With HISS, we obtain for tetragonal GaAl$_{4}$N$_{2}$As$_{3}$ in I-4m2 (under 6 GPa pressure) a computed minimum direct band gap of 0.357 eV. With HSE06, we obtain for monoclinic KAsH$_{4}$ in C2 a computed minimum direct band gap of 3.350 eV and a hole conductivity effective mass (directional harmonic mean) of 0.451 m₀. With HSE06+D3, we obtain for tetragonal CClN in I4mm (under 3 GPa pressure) a computed minimum direct band gap of 6.236 eV and a hole conductivity effective mass (directional harmonic mean) of 1.197 m₀. Calculations on MgHgS2 in Cm with r²SCANh yield a computed minimum direct band gap of 2.046 eV. With HSE06, we obtain for beta-bismuth arsenate a computed minimum direct band gap of 4.542 eV and a hole conductivity effective mass (directional harmonic mean) of 1.063 m₀. With evGW0@r²SCAN, we obtain for triclinic C$_{12}$H$_{24}$N$_{2}$S$_{2}$ in P-1 a computed minimum direct band gap of 4.978 eV. With PBE0, we obtain for orthorhombic Au$_{2}$BiScSe$_{4}$ in Amm2 (remark: doubtful) a computed minimum direct band gap of 1.539 eV and a 50th-percentile optical transition energy of 4.196 eV. With HSE06, we obtain for FrKNaBi in P-3m1 a computed minimum direct band gap of 0.267 eV, a G$_{Hill}$ of 6.30 GPa, an E$_{Hill}$ of 15.37 GPa, an elastic constant C$_{11}$ of 24.35 GPa, an elastic constant C$_{12}$ of 7.38 GPa and an elastic constant C$_{13}$ of 5.95 GPa. With HSE06, we obtain for Al2SSe2 in Cc (+1% uniaxial strain along [001], other dimensions held) a computed minimum direct band gap of 3.680 eV, a hole conductivity effective mass (directional harmonic mean) of 1.626 m₀, an E(ε) − E(0) of 0.580 meV atom⁻¹ and a uniaxial stress (+ tensile, − compressive) of 0.814 GPa. Calculations on rhombohedral LaH$_{2}$Br in R-3m with vdW-DF yield a computed minimum direct band gap of 2.909 eV. Calculations on monoclinic Zn$_{2}$Si$_{2}$As$_{3}$P in C2 with GW (G0W0 from HSE06) yield a computed minimum direct band gap of 1.913 eV. Calculations on tetragonal iron trigallide (FeGa$_{3}$) in P4$_{2}$/mnm with ωB97X yield a computed minimum direct band gap of 5.484 eV. Calculations on trigonal Cd$_{2}$Al$_{2}$Se$_{3}$Te$_{2}$ in P-3m1 ((0001)-plane biaxial strain: +3%) with HSE06+D3 yield a computed minimum direct band gap of 1.916 eV, an E(ε) − E(0) of 14.05 meV atom⁻¹ and a mean in-plane stress σ$_{∥}$ (positive = tensile) of 2.755 GPa. Calculations on orthorhombic KAgO$_{2}$ in Cmcm with r²SCAN yield a computed minimum direct band gap of 1.700 eV. With M11, we obtain for monoclinic YNaSn$_{2}$S$_{4}$ in P2/m a computed minimum direct band gap of 5.501 eV. Calculations on rhombohedral SnPb$_{4}$Se$_{5}$ in R-3m with HSE06 yield a computed minimum direct band gap of 0.521 eV. Calculations on triclinic C$_{6}$H$_{16}$O$_{14}$ in P-1 (under 1 GPa pressure) with rVV10 yield a computed minimum direct band gap of 5.136 eV. With r²SCAN, we obtain for ZnCdTe2 in P-4m2 (-3% uniaxial strain along [110]) a computed minimum direct band gap of 1.294 eV. With PBEsol, we obtain for rhombohedral ZnPtF$_{6}$ in R-3 a computed minimum direct band gap of 2.134 eV. With PBE0, we obtain for tetragonal AgTlSiSe$_{4}$ in I-4 a computed minimum direct band gap of 2.208 eV. With HSE06+D3(BJ), we obtain for triclinic C$_{16}$H$_{14}$IN$_{3}$S$_{2}$ in P1 (under 4.5 GPa pressure) a computed minimum direct band gap of 3.415 eV. With PBEsol, we obtain for monoclinic CuNbO$_{3}$ in C2/m (uniaxial [100] strain of +3%) a computed minimum direct band gap of 1.128 eV. Measurements on unstrained CuNbO3 (C2/m) find a smallest direct gap of 2.09 eV (powder, diffuse reflectance). Calculations on monoclinic Sn$_{4}$PtS$_{10}$ in C2/m with GW (G0W0 from r²SCAN) yield a computed minimum direct band gap of 2.509 eV. With HSE06, we obtain for Pb2SnZr3O9 in Cmmm a computed minimum direct band gap of 3.175 eV and a 50th-percentile optical transition energy of 6.832 eV.